DFT results

Within PET-MAD-S 1.6 (machine-learned potential), RbClF$_{2}$ [R$\bar{3}$m] is found to have a formation energy from the elements of -1.81 eV/atom. Within HSE06+D3(BJ), Sb2S2Se [R-3m] is found to have a computed minimum direct band gap of 0.691 eV. When Sb2S2Se (alloy, Pnma) is measured, the band gap is 1.42 eV (film, optical transmission). YAgSe$_{2}$ [P$\bar{3}$m1] was studied in LDA (VWN), where its computed bandgap equals 0.77 eV. Within rSCAN, HfCu$_{2}$ [I4/mmm] is found to have a mean density of states in a window of roughly ±0.2 eV centred on E$_{F}$ of 0.467 states/eV per atom and a mean magnitude of the group velocity on the Fermi surface of 2.780 10⁵ m/s. Au$_{2}$Al$_{2}$SSe$_{3}$ [C2] was studied in DFT (r2SCAN), where its V/N equals 23.6 Å^3/atom. Within DFT (PBEsol), YPdSn [P-62m] (on the lattice of LaPdSn) is found to have a mean density of states in a window of roughly ±0.2 eV centred on E$_{F}$ of 0.429 states/eV per atom. SrCaCl$_{4}$ [P4/mmm] (periodic 1/1 multilayer) was studied in TASK, where its m$_{e}$* equals 1.31 m₀. carborundum [P3m1] (under biaxial strain of -1.5% in the (11$\bar{2}$0) plane) was studied in hybrid DFT (HSE06), where its computed minimum direct band gap equals 3.817 eV, its ΔE vs. the undeformed cell equals 8.651 meV per atom and its direction-averaged in-plane stress σ$_{ip}$ (positive for tension) equals -9.158 GPa. As measured, unstrained SiC (cubic, F-43m) has a smallest direct gap of 6.0 eV (300 K). LuScTi$_{2}$O$_{7}$ [C2] was studied in PBEsol+DMFT, where its largest local d moment surviving at long times in the paramagnet equals 0.000 μ_B and its maximum equal-time d-shell moment equals 1.193 μ_B. Within PET-OMat-S (machine-learned potential), ScAgAlSn [Pmmm] (remark: without LO-TO splitting) is found to have a highest-frequency Γ mode without LO–TO splitting of 255 cm⁻¹. Nb$_{3}$V$_{2}$Cr [Cmmm] was studied in PET-OMat-S (machine-learned potential), where its V/N equals 15.6 Å^3/atom. Hf2ZrS4Se2 [P3m1] was studied in r2SCAN+D3(BJ), where its formation energy from the elements equals -1.78 eV/atom. V$_{2}$Al$_{3}$ [C2/m] (uniaxially strained by -1% along [001]) was studied in revTPSS, where its mean density of states in a window of roughly ±0.2 eV centred on E$_{F}$ equals 0.380 states/eV per atom. Within DFT (PBEsol), LaBr2Cl [Cmcm] is found to have a static relative permittivity of 8.3. BeHg4Se5 [I-4] was studied in vdW-DF2 (remark: without LO-TO splitting), where its highest-frequency Γ mode without LO–TO splitting equals 369 cm⁻¹. Within PBEsol+DMFT, VCo [Pm$\bar{3}$m] is found to have a computed bandgap of 0.00 eV. Sc3GaO [P63/mmc] was studied in DFT-LDA, where its formation energy from the elements equals -1.71 eV/atom. La$_{2}$CuAl [Pmm2] was studied in DFT (PBEsol), where its bulk elastic modulus equals 52 GPa. Rh$_{2}$AlB$_{2}$ [I4/mmm] was studied in DFT (PBEsol), where its computed bandgap equals 0.00 eV. Mg$_{2}$Si$_{2}$Bi$_{3}$Sb [C2] was studied in SevenNet-l3i5 (machine-learned potential) (remark: without LO-TO splitting), where its highest-frequency Γ mode without LO–TO splitting equals 291 cm⁻¹. Within rigid-ion Morse (force field), SnGeO$_{4}$ [Cmmm] (under biaxial strain of +3% in the (001) plane) is found to have a ΔE vs. the undeformed cell of 26.21 meV per atom and a direction-averaged in-plane stress σ$_{ip}$ (positive for tension) of 12.43 GPa. ZrTa$_{2}$C$_{3}$ [Immm] was studied in DFT (r2SCAN), where its calculated density equals 11.60 g/cm3, its average nearest-neighbour interatomic distance equals 2.244 Å, its cell parameter a equals 3.204 Å, its b-axis length equals 4.543 Å, its cell length c equals 9.620 Å and its average Zr-site bond length (6 nearest neighbors) equals 2.296 Å. In$_{2}$Al$_{4}$P$_{5}$As [P3m1] was studied in DFT (PBEsol), where its bulk elastic modulus equals 77 GPa. NbW [Cmmm] (at 7.5 gigapascals) was studied in DFT (PBEsol), where its bulk resistivity at room temperature equals 3.9 μΩ cm.